Simulation summary

| Formula | Space group | Case | Functional | Remark | Result | expt. |
|---|---|---|---|---|---|---|
| ScAlO3 | C2/m | -2.25% biaxial strain in the (001) plane | PET-OMAD-S (machine-learned potential) | - | average volume per atom 10.0 Å³/atom | unstrained ScAlO3 (Pnma): volume = 9.30 Å³/atom (293 K, diffraction) |
| CsK4 | C2/m, No. 12 | - | DFT (LDA) | without LO-TO splitting | top zone-centre optical mode 76 cm⁻¹ | - |
| Hg3SSeTe | Imm2, No. 44 | - | DFT-PBEsol | - | average volume per atom 29.6 Å³/atom | - |
| Ag2As2SnS6 | P-3, No. 147 | - | DFT-PBE | - | min. optical phonon freq. at Γ (imag. as negative) 46.27 cm⁻¹ | - |
| Ti2Sn | P63/mmc | at 2.5 GPa | revPBE | doubtful | density of electronic states g(E) within roughly 0.2 eV on either side of the Fermi level 0.510 states/eV per atom | - |
| Ni3Cu3Sn2 | R3m, No. 160 | - | revTPSS | - | density of electronic states g(E) within roughly 0.2 eV on either side of the Fermi level 0.454 states/eV per atom | - |
| half-Heusler YAuSn | - | - | rev-vdW-DF2 | - | Hill-averaged shear modulus GH 42.16 GPa; Young's modulus E in the Hill approximation 108.2 GPa; C11 133.5 GPa; C12 58.29 GPa; C44 45.48 GPa; ν (Hill average) 0.284 | - |
| Ca2AlBiO6 | Fm-3m, No. 225 | under 6 GPa pressure | DFT-PBE | doubtful | directionally averaged hole effective mass (harmonic mean) 0.978 mₑ | - |